First-principles data

Q: What does optB88-vdW give for a neutral Cu monovacancy (site 2 of 3) in Al6Cu3Pt (space group P3m1) (30 atoms per supercell, pure elements as reference) (remark: doubtful: it includes the strain energy of another functional's geometry)?
A: The E_form is 0.19 eV.

Task: estimate the DFT (PBEsol) result for a (010) slab of marcasite-type ruthenium diantimonide (space group Pnnm) (film 16.7 angstroms in thickness).
Answer: WF 4.73 eV

Task: estimate the DFT (PBE) result for a neutral Nb monovacancy in MoNbN2 (space group P-6m2) (36 atoms per supercell, pure elements as reference) (remark: doubtful: it includes the strain energy of another functional's geometry).
Answer: E_form 0.08 eV

Q: What does DFT (r2SCAN) give for a (11-20) slab of GaInNAs (space group R3m) (film 3.6 angstroms in thickness)?
A: The electron affinity χ is 3.78 eV.

Task: estimate the DFT-LDA result for ordered GeS0.5Se0.5 (space group Pmc21).
Answer: computed E_gap 0.84 eV
Measurements on GeS0.5Se0.5 (alloy, Pnma) find a band gap of 1.28 eV (optical absorption).

Q: What does DFT-LDA give for a neutral Ti antisite on the Ta site (15-fold site) in Ta2Ti3Si3 (space group Ama2) (32 atoms per supercell)?
A: The D(E) averaged from about 0.4 eV below to about 0.4 eV above E_F is 0.744 states/eV per atom.

Q: What does DFT (PBEsol) give for ordered Si0.5Ge0.5O2 (space group C2221)?
A: The cell volume per atom is 14.6 Å³/atom.

Q: What does PET-OMAD-S (machine-learned potential) give for PbSr2Cs3Cl9 (space group P-3m1)?
A: The highest phonon frequency at q = 0 for the cell used in the calculation is 268.8 1/cm.

Q: What does r2SCAN+rVV10 give for AlZr (space group P-6m2)?
A: The D(E) averaged from about 0.4 eV below to about 0.4 eV above E_F is 0.959 states/eV per atom.

Task: estimate the HSE06@PBE result for a sheet of Ga2TeSe (space group P3m1) (4 layers).
Answer: computed E_gap 0.92 eV
Experimentally, GaTe0.5Se0.5 (alloy, monoclinic, C2/m) has a band gap of 1.8 eV (nanostructure, photoluminescence).

Q: What does DFT (r2SCAN) give for Au2In2SnSb (space group Amm2)?
A: The D(E) averaged from about 0.4 eV below to about 0.4 eV above E_F is 0.373 states/eV per atom.

Task: estimate the DFT (PBEsol) result for a (0001) slab of Pt3Mg2O8 (space group R-3m) (film 14.5 angstroms in thickness).
Answer: computed minimum vertical band gap 1.295 eV

Task: estimate the RPBE result for Mn substituting for Ni in C15 CaNi2 (space group Fd-3m) (25% Mn).
Answer: D(E) averaged from about 0.4 eV below to about 0.4 eV above E_F 0.615 states/eV per atom, electron spin polarization in an energy window around E_F -14.72 %, net magnetic moment of the simulation cell (spin only) 4.001 μB and largest local magnetic moment (spin contribution) 3.314 μB

Q: What does PET-OMAD-S (machine-learned potential) give for WVC (space group Pmn21)?
A: The bulk modulus B_0 is 277 GPa.

Q: What does DFT (PBE) give for a vanadium-for-Ti substitution in NiTiSi (space group P4/nmm) (12.5% V doping)?
A: The D(E) averaged from about 0.4 eV below to about 0.4 eV above E_F is 0.675 states/eV per atom.

Task: estimate the DFT (PBE) result for NiIrGe2 (space group Pmn21) (remark: doubtful).
Answer: D(E) averaged from about 0.2 eV below to about 0.2 eV above E_F 0.197 states/eV per atom

Task: estimate the MACE-MPA-0 (machine-learned potential) result for the (010) surface of ZnGeN2 (space group P21/c) (15.9 Å film).
Answer: specific surface energy 1.28 J m-2

Task: estimate the DFT (PBEsol) result for Zn substituting for Co in CoNi2Al3 (space group P-3m1) (1 in 6).
Answer: energy of substitution 1.09 eV

Task: estimate the DFT (PBEsol) result for a (010) slab of FeB-type titanium monosilicide (space group Pnma) (film 9.1 angstroms in thickness) (remark: doubtful: it includes the strain energy of another functional's geometry).
Answer: specific surface energy 2.16 J m-2

Q: What does PET-OMat-S (machine-learned potential) give for a (11-20) slab of GaBNSb (space group R3m) (film 3.5 angstroms in thickness)?
A: The specific surface energy is 0.20 J m-2.

Task: estimate the MACE-MPA-0 (machine-learned potential) result for ordered In0.5Ga0.5N (space group R-3m).
Answer: E_f 0.15 eV per atom

Q: What does DFT (PBEsol) give for a (110) slab of tin diselenide (space group I-42d) (film 8.2 angstroms in thickness)?
A: The electron affinity χ is 4.81 eV.
Measurements on SnSe2 (P-3m1) find an electron affinity of 5.18 eV (n-type).

Task: estimate the DFT (PBE) result for Ni3PtGeSi3 (space group Pm).
Answer: average bond length from Ni to its 10 closest atoms 2.560 Å and average bond length from Pt to its 10 closest atoms 2.608 Å

Q: What does MACE-MPA-0 (machine-learned potential) give for a neutral Cu antisite on the Se site in alpha-copper indium diselenide (32 atoms per supercell, pure elements as reference)?
A: The E_form is 2.45 eV.